We ran TASK on a 2D sheet of I4MoOTl in C2 (1 layer) (remark: not the ground state) and found that its magnetic moment is 0.14 μB/atom.

We ran HSE on neutral carbon on the silicon site (site 1 of 2) in C5NbSi2Ti2 in P3m1 (30-atom cell) and found that its near-Fermi-level density of states (DOS, window half-width ≈ 0.4 eV) is 0.222 states/eV per atom.

When Pt(1 1 0) in I4/mmm (16.6 Å film) is calculated with r²SCAN, the surface energy per unit area is 1.60 J/m^2. In experiments on Pt (Fm-3m), the mean surface energy is 2.28 J/m² (solid at melting point).

When Al3Pt(1 0 0) in Pnma (3.4 Å film) is calculated with HSE (remark: doubtful: it includes the strain energy of another functional's geometry), the surface energy per unit area is 1.20 J/m^2.

We ran PBEsol+DMFT on a neutral Si vacancy in GdFeSi in P4/nmm (24-atom cell) and found that its largest screened d-shell local moment in the paramagnetic phase is 0.896 μ_B and its maximum equal-time d-shell moment is 1.947 μ_B.

When a 2D sheet of Hf2NbTe6 in C2/m (2 layers) is calculated with r2SCAN+D3(BJ), the calculated E_gap is 0.00 eV.

We ran vdW-DF3-opt2 on CrB-type ScSi(1 0 0) (9.9 Å film) and found that its near-Fermi-level density of states (DOS, window half-width ≈ 0.2 eV) is 0.849 states/eV per atom.

When Ir5NbV2 in Amm2 is calculated with GGA-PBEsol, the mean atomic volume is 14.1 A^3/atom.

When a neutral Te interstitial in Cd4ZnSe4Te in Cm (30-atom cell, from the pure elements) is calculated with WC (remark: doubtful: it includes the strain energy of another functional's geometry), the E_form is 1.49 eV.

We ran r²SCAN on a neutral molybdenum monovacancy (site 4 of 7) in Mo13Ti3 in Amm2 (32-atom cell) and found that its average outward displacement of the defect's nearest neighbors is -0.051 Å and its largest atomic shift in the host crystal is 0.113 Å.

We ran r²SCAN on AsHfSbZr(11-20) in P-6m2 (7.7 Å film) and found that its surface energy per unit area is 1.45 J/m^2.

We ran SevenNet-l3i5 (machine-learned potential) on In5Ni2Zr(1 0 0) in I4/mmm (6.5 Å film) and found that its surface energy per unit area is 0.78 J/m^2.

When the (110) surface of Pd8ZnIn2 in C2/m (3.9 Å film) is calculated with r²SCAN, the work function is 4.60 eV.

We ran r²SCAN on CaZnIn4 in Cmcm and found that its a-axis length is 4.506 Å, its lattice constant b is 17.46 Å, its c-axis lattice parameter is 7.485 Å, its density ρ is 6.369 g/cm3, its mean distance to the closest neighbouring atom is 2.912 Å and its minimum distance between any two atoms is 2.744 Å.

When AgZnPO4 in I-4 is calculated with GGA-PBEsol, the total (electronic + ionic) dielectric constant is 7.2.

When the (001) surface of V4W3 in I4/mmm (10.6 Å film) is calculated with HSE, the work function is 4.23 eV.

When bromine replacing tellurium in chalcopyrite CuInTe2 (1 in 16) is calculated with HSE, the calculated max. energy gap near E_F is 0.793 eV and the calculated HOMO-LUMO energy gap ΔE_HL is 0.000 eV. As measured, undoped CuInTe2 (I-42d) has a band gap of 0.95 eV.

When Al5CuNiRu3 in Pm is calculated with r2SCAN+rVV10, the calculated E_gap is 0.00 eV.

When CaGe2PdPt(1 0 0) in P4/nmm (6.5 Å film) is calculated with DFT-LDA (remark: doubtful: it includes the strain energy of another functional's geometry), the surface energy per unit area is 1.27 J/m^2.

When C4MoTi3(1 0 0) in I4/mmm (4.3 Å film) is calculated with HSE, the work function is 3.57 eV.

When europium replacing strontium (next to 12 Al, 1 Ca and 3 Sr) in ordered Sr0.75Ca0.25Al2 in Cm (1 in 9) is calculated with HSE, the substitutional energy is -0.30 eV.

When a 2D sheet of F12NiV2 in P-1 (2 layers) is calculated with PBEsol+DMFT, the largest screened d-shell local moment in the paramagnetic phase is 1.892 μ_B and the maximum equal-time d-shell moment is 1.922 μ_B.

When a neutral nickel monovacancy in Al7Ni in Fm-3m (64-atom cell, Al-rich) is calculated with DFT-LDA (remark: doubtful: it includes the strain energy of another functional's geometry), the E_form is 0.48 eV.

When ordered Mo0.75W0.25Pt in Fmm2 is calculated with RPA@r2SCAN, the E_form is -0.35 eV/atom.

When the neutral copper interstitial in N8Sc5Y3 in C2/m (32-atom cell) is calculated with r²SCAN, the largest atomic shift in the host crystal is 0.439 Å.

When BaTb2PdO5 in P4/mbm is calculated with r²SCAN, the largest atomic spin magnetic moment is 5.868 μ_B.

When AgGaO4Zn2 in Fmm2 is calculated with PBEsol+D3(BJ), the near-Fermi-level density of states (DOS, window half-width ≈ 0.4 eV) is 0.289 states/eV per atom.

We ran HSE06+D3(BJ) on Sc substituting for Ta (4-fold site) in Ta2W2S7Te in P1 (1 in 4) (remark: doubtful: it includes the strain energy of another functional's geometry) and found that its substitutional energy is -0.08 eV.

When Hg3SeTe4Zn2(0 1 0) in Imm2 (8.9 Å film) is calculated with GGA-PBEsol, the ionization potential is 4.92 eV.

When Au4Cu5Zn in C2/m is calculated with HSEsol, the calculated E_gap is 0.00 eV.

We ran HSE on Co2Fe3 in P4/mmm and found that its near-Fermi-level density of states (DOS, window half-width ≈ 0.2 eV) is 0.195 states/eV per atom, its spin polarization near the Fermi level is 6.59 % and its largest atomic spin magnetic moment is 3.288 μ_B.

When nitrogen replacing oxygen in Cs2GaLi3O4 in Ibam (1 in 16) is calculated with r2SCAN+D3(BJ) (remark: doubtful), the calculated max. energy gap near E_F is 2.538 eV.